Computed values

Crystal; Symmetry; Case; Theory; Average volume per atom [Å3/atom]; measured
rock-salt ScP; Fm-3m; -; DFT-PBE; 18.8; volume = 18.74 Å³/atom (diffraction)
rutile GeO2; P4_2/mnm; -2% uniaxial deformation along [100]; DFT-PBEsol; 9.4; unstrained GeO2 (P42/mnm): volume = 9.26 Å³/atom (diffraction)
FePb2SbO6; P4/mmm; under an applied pressure of 4 GPa; MACE-MPA-0 (machine-learned potential); 13.0; -
Hg2ZnS2Se; I-4m2; -; Stillinger-Weber (force field); 24.1; -
Y3Sc2Ga3N8; Cm; -; r2SCAN+rVV10; 12.7; -
Ba2AlTaO6; P4/mmm; -; SevenNet-l3i5 (machine-learned potential); 13.3; -
Si-I; -; -; LAK; 20.4; volume = 20.02 Å³/atom (diffraction)
YAlO3; R-3c; -3.6% uniaxial deformation along [0001]; DFT-PBE; 10.2; unstrained YAlO3 (P63/mmc): volume = 12.34 Å³/atom (diffraction)